DFT results

hexagonal titanium molybdenum sulfide (TiMoS4) in P-6m2, #187 (+1.5% uniaxial strain along [1-100], other dimensions held) was studied in LAK, where its computed band gap equals 0.0 eV.
Within r²SCAN, GeC5 in P3m1 (+2.4% biaxial strain in the (0001) plane) is found to have a computed band gap of 1.6 eV.
cubic MoSTe in F-43m, #216 (on the lattice of SnSTe) was studied in r²SCAN, where its computed band gap equals 0.0 eV.
As measured, unstrained ZnSe (wurtzite, P63mc) has a band gap of 2.8 eV. Within HSE06@PBE, hexagonal ZnSe (zinc(II) selenide) in P6_3mc, #186 (on the lattice of ZnS) is found to have a computed band gap of 2.9 eV.
cubic perovskite CsHgF3 in Pm-3m (+2% biaxial strain in the (001) plane) was studied in GW (G0W0@PBE), where its computed band gap equals 2.1 eV.
Within PBE0@PBE, monoclinic As3Ga8P3Sb2 in Pm, #6 (+5.4% shear strain between [001] and [010]) (remark: doubtful: a single step from semilocal orbitals may not be sound here) is found to have a computed band gap of 1.3 eV.
Hf2ZrO6 in P-3m1 was studied in HSE03, where its computed band gap equals 5.0 eV.
Within GW (G0W0@PBE), tetragonal Cd2SSe in P-4m2, #115 is found to have a computed band gap of 1.4 eV.
Within r²SCAN, Al8P5As2Sb in R3m is found to have a computed band gap of 0.3 eV.
tetragonal BaO6PbSnTi in P4_2/mmc, #131 was studied in HSE06, where its computed band gap equals 4.0 eV.
Fe4PtNi3 in Cmmm (+2% uniaxial strain along [010], other dimensions held) was studied in PBE, where its computed band gap equals 0.0 eV.
Within GW (G0W0@PBE), monoclinic hafnium zirconium sulfide (HfZrS4) in P2/m, #10 (+6.75% shear strain between [010] and [100]) is found to have a computed band gap of 1.5 eV.
monoclinic hafnium zirconium tin sulfide (Hf2ZrSnS8) in P2/m, #10 was studied in PBE, where its computed band gap equals 0.0 eV.
NaCrSe2 in R-3m was studied in PBEsol, where its computed band gap equals 0.7 eV.
When unstrained ZnO (wurtzite, P63mc) is measured, the band gap is 3.37 eV. Within B3LYP, wurtzite zinc(II) oxide (-3% biaxial strain in the (0001) plane) is found to have a computed band gap of 2.9 eV.
Experiment gives unstrained SbIn (zinc blende, F-43m) a band gap of 0.24 eV. Within SCAN, SbIn in C2/m (on the lattice of AgIn) is found to have a computed band gap of 0.0 eV.
Experimentally, ZnS (P63mc) has a band gap of 3.85 eV (4H). 4H-zinc(II) sulfide in P6_3mc, #186 (started as P63mc (form 2)) was studied in HSEsol, where its computed band gap equals 3.3 eV.
In experiments on YInO3 (P63cm), the band gap is 3.8 eV (powder, diffuse reflectance edge). YInO3 in R32 was studied in HSE06, where its computed band gap equals 4.2 eV.
Within PBE, a sheet of IrBr3 (iridium tribromide) is found to have a computed band gap of 1.8 eV.
When unstrained ZnSnO3 (R-3) is measured, the optical gap is 3.7 eV (at an unstated temperature, by optical absorption). Within HSE06@PBE, rhombohedral ZnSnO3 (zinc tin trioxide) in R-3, #148 (on the lattice of ZnGeO3) is found to have a computed band gap of 3.9 eV.
In the lab, unstrained CsCl (Pm-3m) shows a band gap of 8.3 eV. Within GW (G0W0@LDA), B2 caesium chloride (+1.5% biaxial strain in the (001) plane) is found to have a computed band gap of 7.7 eV.
In the lab, BP (F-43m) shows a band gap of 2.0 eV (298 K). zincblende boron monophosphide in F-43m, #216 was studied in GW (G0W0@PBE), where its computed band gap equals 2.0 eV.
When Mg0.5Zn0.5O (alloy) is measured, the band gap is 4.5 eV (film). Within PBE0@PBE, rhombohedral magnesium zinc oxide (MgZnO2) in R3m, #160 (+2.4% biaxial strain in the (0001) plane, other dimensions held) is found to have a computed band gap of 4.0 eV.
Experiment gives unstrained AlP (F-43m) a band gap of 2.45 eV (300 K, indirect absorption edge). zincblende aluminium phosphide in F-43m, #216 (on the lattice of GaP) was studied in HSE06, where its computed band gap equals 2.3 eV.